crystal  symmetry  case  theory  remark  result  experiment
benitoite (BaTiSi3O9)  -  biaxially strained by -0.5% in the (10-10) plane  r2SCAN  -  average volume per atom 13.4 Å3/atom  unstrained BaTiSi3O9 (P-6c2): volume 13.31 Å³/atom (diffraction)
Li2MgSi2O6  R-3, #148  pressure: 9 GPa  PBE  -  D_calc 3.414 g cm⁻³; mean nearest-neighbour distance 1.829 Å; shortest Li–neighbor distance in the first coordination shell 2.006 Å; maximum first-shell bond length around lithium 2.006 Å; ΔV/V_0 -20.01 %  -
ScLaBiFeO6  R3  -1.5% uniaxial strain along [0001]  r2SCAN  not the ground state  a 5.699 Å; lattice constant c 13.67 Å; D_calc 7.060 g cm⁻³; mean nearest-neighbour distance 2.086 Å; shortest Sc–neighbor distance in the first coordination shell 2.080 Å; maximum first-shell bond length around scandium 2.108 Å  -
CuAu-ordered GaAlN2  P-4m2, #115  biaxially strained by -1.5% in the (110) plane  PBE+D3  -  theoretical band gap 2.71 eV  -
ZrTi3Si4  Cmc2_1, #36  +3% (100) biaxial strain, out-of-plane dimension fixed  PET-OMat-S (machine-learned potential)  -  strain energy 27.02 meV per atom; mean in-plane normal stress in the tension-positive convention 8.655 GPa  -
Mn6AgZnN2  P4/mmm, #123  +2.4% [100] uniaxial strain, lateral dimensions fixed  PBEsol  -  mean nearest-neighbour distance 2.054 Å; shortest Mn–neighbor distance in the first coordination shell 1.888 Å; maximum first-shell bond length around manganese 1.946 Å  -
AlBAs2  R3m, #160  -  AM05  -  average volume per atom 18.2 Å3/atom  -
strontium titanate  Amm2, #38  -  MACE-MPA-0 (machine-learned potential)  -  formation energy per atom -3.30 eV/atom  SrTiO3 (Pm-3m): formation enthalpy -1680.7 kJ/mol (298 K)
PbSi2  I4/mmm, #139  -  r2SCAN  -  DOS within ~0.2 eV of E_F 0.430 states/eV per atom  -
ScGeGaTe4  -  2D slab, with the lattice vectors of ScGeSbTe4  r2SCAN  -  DOS within ~0.2 eV of E_F 0.308 states/eV per atom  -
CaAl2HfO6  Imm2, #44  pressure: 4 GPa  PET-OMat-S (machine-learned potential)  -  average volume per atom 10.0 Å3/atom  -
BST50  Fm-3m, #225  -  PBEsol  -  average volume per atom 12.2 Å3/atom  -
germanium  -  -  LDA  -  incompressibility 72 GPa  bulk modulus 77.2 GPa (diamond, 298 K)
Ga3Al2InN6  P31m  -  LDA  -  effective mass of electrons 0.21 m₀  -
MgZn2O3  P3m1, #156  biaxially strained by -0.75% in the (0001) plane  PET-MAD-S 1.6 (machine-learned potential)  -  min. optical phonon freq. at Γ (imag. as negative) 80.10 1/cm  -
TaNbMoP3  Amm2  -  PBEsol  -  average volume per atom 15.1 Å3/atom  -
Ge3Si7  Cm  +1.5% shear strain between [001] and [010]  PBE0@PBE  -  theoretical minimum direct band gap 2.075 eV  -
TiSi2-type RuAl2  -  -  r2SCAN  -  a 4.706 Å; b-axis lattice constant 7.979 Å; lattice constant c 8.783 Å; D_calc 6.244 g cm⁻³; mean nearest-neighbour distance 2.570 Å  a = 4.715 Å (on the paper's own axes), density 6.206 g/cm³ (X-ray)
InGaS3  C2/m  -  r2SCAN  -  average volume per atom 21.5 Å3/atom  -
shandite-type Co3Sn2S2  -  biaxially strained by +0.5% in the (0001) plane  MACE-MPA-0 (machine-learned potential)  -  strain energy 0.518 meV per atom; mean in-plane normal stress in the tension-positive convention 1.056 GPa  -
AgCuAl2  P3m1, #156  -  SevenNet-0 (machine-learned potential)  without LO-TO splitting  highest optical phonon frequency at Γ 369 1/cm  -
Mg3ZnO4  R-3m, #166  biaxially strained by -1% in the (0001) plane  rigid-ion Morse (force field)  -  average volume per atom 9.3 Å3/atom  -
Cd3ZnF8  Cmmm, #65  -  PBEsol  -  D_calc 5.343 g cm⁻³; mean nearest-neighbour distance 2.115 Å; a 7.102 Å; b-axis lattice constant 7.110 Å; lattice constant c 6.827 Å; average distance from the Cd site to its 6 nearest neighbors 2.235 Å  -
Fe5Pt3Ni2  P4/mmm, #123  pressure: 2.5 GPa  TPSS  -  magnetic moment per atom 1.67 μ_B/atom  -
Li2CoAlF7  Imma, #74  -  r2SCAN  -  magnetic moment per atom 0.27 μ_B/atom  -
KLaHfNbO6  F-43m, #216  pressure: 2.5 GPa  PBEsol  doubtful  a 8.053 Å; average distance from the Hf site to its 6 nearest neighbors 2.040 Å  -
AlGaP2Se8  C2, #5  -  MACE-MPA-0+D3(BJ) (machine-learned potential)  -  G_Hill 13.27 GPa; modulus of elasticity (Hill average) 34.31 GPa; Hill-averaged Poisson ratio 0.293; polycrystalline longitudinal sound velocity 3.244 km/s; transverse sound velocity v_t of the polycrystalline aggregate 1.755 km/s; Θ_D (elastic) 198.4 K  -
Zr3VO8  Pm-3m, #221  pressure: 4 GPa  PBEsol  -  average volume per atom 10.2 Å3/atom  -
alpha-cadmium sulfate  -  biaxially strained by +1.5% in the (001) plane  PBE  without LO-TO splitting  highest optical phonon frequency at Γ 1085 1/cm  -
RhPtPb4  Cmme, #67  -  LDA  -  theoretical band gap 0.00 eV  -
Ba3Hf2ZrO9  P-3m1  -  PW91  -  average volume per atom 14.9 Å3/atom  -
fluorite-type copper dialuminide  -  -  EAM (force field)  without LO-TO splitting  highest optical phonon frequency at Γ 234 1/cm  -